DFT results

Calculations on BaPb2C2O6F2 (R-3m) (-1.5% biaxial strain in the (10-10) plane) with HSE06@PBE yield a computed minimum direct energy gap of 5.275 eV.
Measurements on SnO2 (P42/mnm) find a volume of 11.91 Å³/atom (diffraction). Calculations on SnO2 (P42/nmc) with DFT (PBE) (remark: doubtful) yield a V/N of 11.8 Å³/atom.